Hg3 S4 Sn1 (space group I-42m, tetragonal) / HSE06 / a-axis length: 6.072 Å / lattice parameter c: 12.10 Å / density: 6.319 g cm⁻³ / average nearest-neighbor distance ⟨dNN⟩: 2.602 Å / mean nearest-neighbour (NN) distance of mercury for a coordination number of 4: 2.581 Å
AlB2-type MnB2 (space group P6/mmm), S substituting for B, 1 in 16 / r²SCAN / a-axis length: 3.044 Å / lattice parameter c: 3.248 Å / ⟨dNN⟩ (dopant site, 3-fold coordination): 1.891 Å / ΔV_atom/V_atom: 10.25 %
ZnWO4 (space group P2/c), Sn substituting for W, 1 in 4 / HSE06 / a-axis length: 4.693 Å / b: 5.770 Å / lattice parameter c: 5.034 Å / ⟨dNN⟩ (dopant site, 6-fold coordination): 2.054 Å / ΔV_atom/V_atom: 2.863 %
GeBi2Te4 (space group R-3m) / r²SCAN+rVV10 / a-axis length: 4.331 Å / lattice parameter c: 42.05 Å; vs experiment: a = 4.323 Å (trigonal)
Au1 Cu2 Pd2, slab model of the (001) surface, thickness ≈ 9 Å, indexed as {110} in the underlying tetragonal cell / PBEsol / a-axis length: 3.874 Å / b: 8.298 Å / average nearest-neighbor distance ⟨dNN⟩: 2.551 Å / thickness d from the bottommost to the topmost atom: 7.410 Å
Nb1 Sn5 (space group Pmma, orthorhombic) / r²SCAN / a-axis length: 9.887 Å / b: 4.082 Å / lattice parameter c: 7.384 Å
Pd1 Rh7 (space group Fm-3m, cubic), zinc atom occupying a palladium lattice site (Zn_Pd), on 1 of 4 sublattice sites / r²SCAN / a-axis length: 7.628 Å / ⟨dNN⟩ (dopant site, 12-fold coordination): 2.678 Å / ΔV_atom/V_atom: -0.293 %
Cd1 Se3 Te2 Zn4 (space group Imm2, orthorhombic) / PBEsol / a-axis length: 4.160 Å / b: 4.180 Å / lattice parameter c: 29.52 Å / density: 5.603 g cm⁻³ / average nearest-neighbor distance ⟨dNN⟩: 2.515 Å / closest atom–atom distance: 2.472 Å
stannous selenide (space group I4/m, tetragonal) / HSE06 / a-axis length: 11.88 Å / lattice parameter c: 3.928 Å / density: 4.735 g cm⁻³ / average nearest-neighbor distance ⟨dNN⟩: 2.705 Å / closest atom–atom distance: 2.705 Å; vs experiment: SnSe (orthorhombic, Pnma): density = 6.18 g/cm³
SiSSe (space group C2/m), Ga substituting for Si, 1 in 12 / r²SCAN+D3(BJ) / a-axis length: 11.42 Å / b: 5.707 Å / lattice parameter c: 5.518 Å / ⟨dNN⟩ (dopant site, 4-fold coordination): 2.339 Å / ΔV_atom/V_atom: -0.426 %
Ba6 N1 Pd1 (space group R-3, rhombohedral), arsenic atom occupying a nitrogen lattice site (As_N), on 1 of 4 sublattice sites / r²SCAN / a-axis length: 7.654 Å / lattice parameter c: 22.05 Å / ⟨dNN⟩ (dopant site, 6-fold coordination): 3.219 Å / ΔV_atom/V_atom: 4.643 %
O7 Si2 Sn1 Zn1 (space group C2/c, monoclinic), aluminum atom occupying a zinc lattice site (Al_Zn), on 1 of 4 sublattice sites / HSE06 / a-axis length: 6.528 Å / b: 8.318 Å / lattice parameter c: 9.351 Å / ⟨dNN⟩ (dopant site, 6-fold coordination): 1.931 Å / ΔV_atom/V_atom: -0.519 %
C3 Hf2 Ta2 (space group R3m, rhombohedral) / r²SCAN / a-axis length: 3.204 Å / lattice parameter c: 31.05 Å
S1 Se3 Zn4 (space group P-43m, cubic), arsenic atom occupying a sulfur lattice site (As_S), on 1 of 4 sublattice sites / r²SCAN / a-axis length: 5.610 Å / ⟨dNN⟩ (dopant site, 4-fold coordination): 2.391 Å / ΔV_atom/V_atom: 0.738 %
Se2 Sr1 (space group C2/c, monoclinic), bismuth atom occupying a selenium lattice site (Bi_Se), on 1 of 16 sublattice sites / r²SCAN / a-axis length: 9.851 Å / b: 4.703 Å / lattice parameter c: 9.256 Å / mean distance between the dopant and the closest atom: 2.699 Å / ΔV_atom/V_atom: 1.880 %
Hg2 S3 Se1 Zn2 (space group Pm, monoclinic), chlorine atom occupying a sulfur lattice site (Cl_S) (site 2 of 3), on 1 of 12 sublattice sites / r²SCAN / a-axis length: 7.043 Å / b: 4.081 Å / lattice parameter c: 7.108 Å / ⟨dNN⟩ (dopant site, 4-fold coordination): 2.808 Å / ΔV_atom/V_atom: 2.941 %
CdCo2F6 (space group P-31m), Ga substituting for Co, 1 in 6 / r²SCAN / a-axis length: 5.257 Å / lattice parameter c: 4.795 Å / ⟨dNN⟩ (dopant site, 6-fold coordination): 1.898 Å / ΔV_atom/V_atom: 0.300 %
As1 In6 P5 (space group P-4m2, tetragonal), selenium atom occupying a phosphorus lattice site (Se_P) (site 3 of 3), on 1 of 10 sublattice sites / r²SCAN / a-axis length: 4.234 Å / lattice parameter c: 17.95 Å / ⟨dNN⟩ (dopant site, 4-fold coordination): 2.734 Å / ΔV_atom/V_atom: 2.356 %
ScPd7As2 (space group I4/mmm) / r²SCAN / a-axis length: 4.011 Å / lattice parameter c: 20.27 Å
BaRh6Si4 (space group P-6m2), Ga substituting for Si (9-fold site), 1 in 12 / r²SCAN / a-axis length: 7.111 Å / lattice parameter c: 3.818 Å / ⟨dNN⟩ (dopant site, 9-fold coordination): 2.534 Å / ΔV_atom/V_atom: 0.668 %
O1 Si1 Zr3 (space group Cmcm, orthorhombic) / r²SCAN / a-axis length: 3.507 Å / b: 11.06 Å / lattice parameter c: 8.507 Å
dicobalt carbide (space group Pnnm, orthorhombic) / r²SCAN / a-axis length: 4.320 Å / b: 4.323 Å / lattice parameter c: 2.851 Å; vs experiment: a = 4.447, b = 4.371, c = 2.897 Å (X-ray powder diffraction, on the paper's own axes)
BaAg2Al (space group P63/mmc), In substituting for Ag, 1 in 16 / r²SCAN / a-axis length: 4.632 Å / lattice parameter c: 11.68 Å / ⟨dNN⟩ (dopant site, 6-fold coordination): 2.881 Å / ΔV_atom/V_atom: 0.867 %
Al1 Mo2 N1 (space group P63/mmc, hexagonal), phosphorus atom occupying a nitrogen lattice site (P_N), 12.5% P-doped / r²SCAN / a-axis length: 2.861 Å / lattice parameter c: 14.76 Å / ⟨dNN⟩ (dopant site, 6-fold coordination): 2.307 Å / ΔV_atom/V_atom: 2.590 %
Pt3Si (space group C2/m), Ag substituting for Pt (site 2 of 3), 1 in 24 / r²SCAN / a-axis length: 7.683 Å / b: 7.874 Å / lattice parameter c: 5.413 Å / ⟨dNN⟩ (dopant site, 12-fold coordination): 2.836 Å / ΔV_atom/V_atom: 0.507 %
Ca5 In2 (space group C2/c, monoclinic) / r²SCAN (remark: doubtful: a label or description may not fit the structure that was computed) / a-axis length: 10.77 Å
alpha-stannous sulfide, zirconium atom occupying a tin lattice site (Zr_Sn), on 1 of 16 sublattice sites / r²SCAN / a-axis length: 11.84 Å / b: 3.955 Å / lattice parameter c: 4.314 Å / ⟨dNN⟩ (dopant site, 3-fold coordination): 2.506 Å / ΔV_atom/V_atom: -1.586 %
S7 Se1 Ta2 W2 (space group Cm, monoclinic), arsenic atom occupying a sulfur lattice site (As_S) (site 7 of 7), on 1 of 21 sublattice sites / r²SCAN+D3(BJ) / a-axis length: 15.50 Å / b: 3.265 Å / lattice parameter c: 11.32 Å / ⟨dNN⟩ (dopant site, 3-fold coordination): 2.556 Å / ΔV_atom/V_atom: 0.263 %
WCrFeAl (space group F-43m), Si substituting for Al, 1 in 8 / r²SCAN (remark: doubtful: the cells may be in different spin or electronic states, so their differences needn't come from the stated change) / a-axis length: 5.886 Å / ⟨dNN⟩ (dopant site, 8-fold coordination): 2.510 Å / ΔV_atom/V_atom: -0.243 %
Al9 Hf2 Sc1 (space group P4/mmm, tetragonal) / r²SCAN / a-axis length: 4.070 Å / lattice parameter c: 12.21 Å
Cu1 Ir4 Pt1 (space group Amm2, orthorhombic) / r²SCAN / a-axis length: 4.462 Å / b: 8.093 Å / lattice parameter c: 4.677 Å / density: 20.20 g cm⁻³ / average nearest-neighbor distance ⟨dNN⟩: 2.689 Å / mean nearest-neighbour (NN) distance of platinum for a coordination number of 12: 2.715 Å
6R-TaSe2 (space group R3m), Au substituting for Ta (site 1 of 2), 1 in 8 / r²SCAN+D3(BJ) / a-axis length: 3.500 Å / lattice parameter c: 37.91 Å / ⟨dNN⟩ (dopant site, 6-fold coordination): 2.683 Å / ΔV_atom/V_atom: 1.929 %